Pd6CuAu2Zn3 (space group Cmmm), at 20 GPa; HSE06; calculated band-gap energy: 0.00 eV
tetragonal BaYLiAg (space group I4/mmm, #139); PBEsol; calculated band-gap energy: 0.00 eV
tetragonal CdZnSn2Sb4 (space group I-4, #82); r2SCAN+SOC; calculated band-gap energy: 0.00 eV
monoclinic Y6Ge3Se2S (space group C2/m, #12), biaxially strained by +1.5% in the (001) plane, cell otherwise fixed; HSE06; calculated band-gap energy: 0.00 eV
A15 V3Sn; PBEsol; calculated band-gap energy: 0.00 eV; vs experimental value: band gap = 0 eV (A15, a metal, no gap)
tetragonal Si3C2Ge (space group I-4m2, #119), -1.5% (100) biaxial strain; LDA; calculated band-gap energy: 0.00 eV
cubic Ca6Mg2O (space group Fm-3m, #225); HSE06; calculated band-gap energy: 0.00 eV
tetragonal YScV2O8 (space group I-4, #82), -0.75% (001) biaxial strain; DD-r2SCANH; calculated band-gap energy: 4.63 eV
trigonal Hg2STe (space group P3m1, #156); HSE06; calculated band-gap energy: 0.00 eV
orthorhombic MgCd2SSe2 (space group Immm, #71); HSE06; calculated band-gap energy: 1.10 eV
orthorhombic Sr3Ga2SnSi (space group Imm2, #44), +0.75% shear, axes [001] and [100]; r2SCAN+rVV10+SOC; calculated band-gap energy: 0.00 eV
ZrTi2GeO8 (space group Cmmm); TM; calculated band-gap energy: 2.09 eV
tetragonal Cu4TiTe4 (space group I-42m, #121); B3PW91; calculated band-gap energy: 2.08 eV
tetragonal AgBiF4 (space group I4_1/amd, #141), +0.8% (001) biaxial strain; WC; calculated band-gap energy: 3.01 eV
montroydite (HgO), +3.38% shear, axes [100] and [001]; rVV10 (remark: doubtful: two programs disagree under rVV10); calculated band-gap energy: 1.03 eV; vs experimental value: unstrained HgO (Pnma): band gap = 1.9 eV (powder)
tetragonal Rb3TlCl4 (space group I4/mmm, #139); BLYP; calculated band-gap energy: 3.90 eV
In3Ga5P2As6 (space group R3m), +1.2% shear strain between [1-100] and [0001]; r2SCANh; calculated band-gap energy: 0.81 eV
hexagonal CaPd2Ga3 (space group P6/mmm, #191); HSE03; calculated band-gap energy: 0.00 eV
Ti3Sn (space group Pmmn); HSE06; calculated band-gap energy: 0.00 eV
VCoGe (space group F-43m); WC; calculated band-gap energy: 0.69 eV
monoclinic NaSr2LaSe4 (space group P2/m, #10); HSE06; calculated band-gap energy: 2.28 eV
orthorhombic Al3GaSi2O10 (space group Pnn2, #34); PBEsol; calculated band-gap energy: 4.42 eV
orthorhombic Ga3AlPBi3 (space group Pmm2, #25); HSE06; calculated band-gap energy: 0.00 eV
hexagonal InN (space group P-6m2, #187); AM05; calculated band-gap energy: 0.00 eV; vs experimental value: InN (phase not stated): band gap = 0.7 eV (approximate, revised value)
tetragonal BaZrN2 (space group P4/nmm, #129); HSE06; calculated band-gap energy: 2.09 eV; vs experimental value: band gap = 1.97 eV (polycrystal, optical absorption edge)
monoclinic BaHfAs2O8 (space group C2/m, #12); vdW-DF2; calculated band-gap energy: 3.41 eV
monoclinic Ba3RaPd2O6 (space group C2, #5); HSE06; calculated band-gap energy: 1.66 eV
rhombohedral LaCeTiAlO6 (space group R3, #146); HISS (remark: doubtful); calculated band-gap energy: 3.61 eV
tetragonal Cd4ZnTe5 (space group I-4m2, #119); HSE06; calculated band-gap energy: 1.58 eV; vs experimental value: Cd0.8Zn0.2Te (alloy, F-43m): optical gap = 1.57 eV (300 K, transmission cut-on energy, optical transmission)
tetragonal CaAlAs (space group I4/mmm, #139); HSE06; calculated band-gap energy: 0.00 eV
cubic ZrPtSi (space group F-43m, #216); HSE06; calculated band-gap energy: 1.76 eV
WCo2 (space group Fd-3m), on the lattice of TaCo2; HSE06; calculated band-gap energy: 0.00 eV